Computed values

At the r2SCAN level, AlB2-type YB2 (P6/mmm, No. 191) shows a volume of 12.1 Å^3/atom. As measured, it has a volume of 11.98 Å³/atom (diffraction). According to r²SCANh, Ga7ScN8 (Cm, No. 8) has a calculated band gap of 3.32 eV. According to r2SCAN, Al2MgSiF12 (R-3, No. 148) has a volume of 10.8 Å^3/atom. According to r2SCAN, Sc4C3 (I-43d, No. 220) has an E_f of -0.64 eV/atom. At the HSE06 level, PtFe3BaSb12 (R-3, No. 148) (temperature: 300, grain: 50) shows a HSE06 BTE lattice thermal conductivity κ_L in the best-conducting direction at 300 K of 8.38 W/(m K), a Tr(κ_L)/3 of the isotope-pure crystal at 300 K from the phonon Boltzmann equation with HSE06 of 8.34 W/(m K), a fractional four-phonon scattering rate Γ_4/Γ_tot of heat-carrying phonons at 300 K from the HSE06 Boltzmann transport equation (BTE) of 3.6 %, a phonon mean free path at 50% cumulative lattice thermal conductivity at 300 K (BTE, HSE06) of 115.3 nm, an a-axis lattice thermal conductivity at 300 K (BTE, HSE06) of 8.21 W/(m K) and a HSE06 phonon thermal conductivity in the b direction at 300 K from Boltzmann transport theory of 8.21 W/(m K). According to r²SCAN+U with independent particles and r²SCAN+U's gap, at long wavelengths, V4Ta2O9 (P321, No. 150) has a zero-frequency birefringence at the independent-particle level of 0.047 and an independent-particle refractive index in the long-wavelength limit of 2.69. At the linear response in r²SCAN level, Be3Au2Pd (P4mm, No. 99) shows a total EPC strength of 0.45. According to r2SCAN, Ti2AgGdO6(0 1 0) (Pmc21, No. 26) has an E_surf of 1.15 J m⁻².